First-principles data

Within DFT-PBE, cubic Li3In [Fm-3m] (+3% uniaxial strain along [110]) is found to have a crystallographic density D_x of 3.020 g/cm3, a mean nearest-neighbor separation of 2.874 Å, a shortest In–neighbor distance in the first coordination shell of 2.879 Å, a distance from In to its farthest first-shell neighbor of 2.911 Å and a mean lateral strain ε_lat of -0.642 %. Within DFT-PBEsol, cubic GeTe [Fm-3m] is found to have a crystallographic density D_x of 6.502 g/cm3, a mean nearest-neighbor separation of 2.946 Å, a unit-cell parameter a of 5.892 Å and an average distance from the Ge site to its 6 nearest neighbors of 2.946 Å. When it is measured, the density is 6.19 g/cm³ (β, cubic) and a = 6.02 Å (diffraction). Within DFT-PBEsol, hexagonal Pd2RuCoGe2 [P-6m2] is found to have a crystallographic density D_x of 10.59 g/cm3, a mean nearest-neighbor separation of 2.485 Å, a unit-cell parameter a of 4.170 Å, a unit-cell edge length c of 5.395 Å and an average distance from the Co site to its 11 nearest neighbors of 2.645 Å. ZrSeS [P-3m1] was studied in PBE+D3(BJ), where its crystallographic density D_x equals 4.859 g/cm3, its mean nearest-neighbor separation equals 2.621 Å, its unit-cell parameter a equals 3.682 Å, its unit-cell edge length c equals 11.77 Å and its average distance from the Zr site to its 6 nearest neighbors equals 2.621 Å.